Simulation summary

W2Ru7Pt in P3m1; PBEsol (remark: without LO-TO splitting); top zone-centre optical mode: 263 cm-1
Zn4ScAlO7 (zinc scandium aluminum oxide) in P63/mmc, #194; r2SCAN; computed band gap E_g: 2.4 eV
Fe4Ni5 in I4/mmm; MEAM (force field); minimum optical phonon frequency ω_min at the Γ point (imaginary modes negative): 164.8 cm-1
MgPb3S2Se2 in R-3m; r2SCAN+rVV10; computed E_g^dir: 0.953 eV
La2Co2Ge (lanthanum cobalt germanide) in R-3m, #166; MACE-MPA-0 (machine-learned potential); mean atomic volume: 24 A^3/atom
C8H2Cl4O4 in C2/m, #12, 6 GPa; G0W0+BSE; ground-state direct-exciton binding energy: 1.215 eV; lowest optically allowed excitonic transition energy: 4.034 eV; n at 589 nm including e–h interaction: 1.986
Zr2Ti4GeAs2 in Amm2, #38; r2SCAN; cell length a: 3.694 Å; b-axis lattice constant: 12.30 Å; unit cell dimension c: 7.029 Å; D_calc: 6.201 g/cm³; mean nearest-neighbor separation: 2.650 Å; shortest bond length from Ge to its first coordination sphere: 2.508 Å
CS2 in Cmce, +3% biaxial strain in the (010) plane; HSE06+D3; maximum first-shell C–neighbour separation r_max: 1.543 Å; ε_zz (z normal to the (010) plane): -2.086 %
LiTaRuSi in F-43m; PBEsol; minimum optical phonon frequency ω_min at the Γ point (imaginary modes negative): 213.1 cm-1; average electronic part of the relative permittivity: 21.22; mean long-wavelength refractive index: 4.606; Δn (n_e − n_o): 0.000
NaLiHgTe2 (sodium lithium mercury telluride) in I-4m2, #119; MS0; directionally averaged hole effective mass (harmonic mean): 0.123 m₀
Se3Te2 in Cc, #9, +1.2% (001) biaxial strain; r2SCAN+D3(BJ); average electron effective mass: 0.42 m₀
Sc6ZrSnO2 (scandium zirconium tin oxide) in Cm, #8; HSE06; formation energy: -1.4 eV atom⁻¹
MoPd5Si4 (molybdenum palladium silicide) in P4/mmm, #123; MS-B86bl; mean atomic volume: 14 A^3/atom
SmHO2 in P21/m, #11; PBEsol; bulk modulus B: 99 GPa
Ti5ZnSi2 in I4/mmm; PBEsol; mean atomic volume: 15 A^3/atom
Nb2Se3 (niobium selenide) in P21/m, #11, +2.4% (100) biaxial strain; r2SCAN; mean atomic volume: 21 A^3/atom; vs measured: unstrained Nb2Se3 (P21/m): volume = 20.02 Å³/atom (diffraction)